DFT results

## LaZrIr (P4/nmm)
DFT (r2SCAN) results
V/N: 24.9 Å³ per atom

## Zn8Cd15SrSe16S8 (P1)
HSEsol results
V/N: 25.1 Å³ per atom

## Ru2YSi2 (I4/mmm)
DFT (r2SCAN) results
V/N: 16.6 Å³ per atom

## FeTeSe (P213)
r2SCAN+rVV10 results
V/N: 18.0 Å³ per atom

## pyrite-type platinum diphosphide
DFT (r2SCAN) results
V/N: 15.6 Å³ per atom
lab value: volume 15.40 Å³/atom (diffraction)

## CdLuCsTe3 (Cmcm)
DFT (r2SCAN) results
V/N: 37.5 Å³ per atom
lab value: volume 36.40 Å³/atom (293 K, diffraction)

## chalcopyrite cadmium germanium phosphide (I-42d)
DFT (r2SCAN) results
V/N: 22.4 Å³ per atom
lab value: volume 22.15 Å³/atom (diffraction)

## Cr8Sc7YTe8O48 (P-1)
r2SCAN+U results
V/N: 11.3 Å³ per atom

## CsCl-type CaPd (Pm-3m)
DFT (r2SCAN) results
V/N: 21.5 Å³ per atom

## Ba2SiSe4 (P21/m)
DFT (r2SCAN) results
V/N: 30.9 Å³ per atom

## GaY3O6 (Ia-3), NSP calculation
DFT (r2SCAN) results
V/N: 13.6 Å³ per atom

## ZrLu2O5 (P1)
DFT (r2SCAN) results
V/N: 13.0 Å³ per atom

## Bi2PdCs2 (Cmcm)
r2SCAN+rVV10 results
V/N: 39.9 Å³ per atom

## Ga3Zn3Sc2 (Pmmm)
MS2 results
V/N: 16.2 Å³ per atom

## InTi2C MAX phase
r2SCAN+rVV10 results
V/N: 14.9 Å³ per atom

## Ga9Rh2Sc3 (Immm)
DFT (r2SCAN) results
V/N: 16.4 Å³ per atom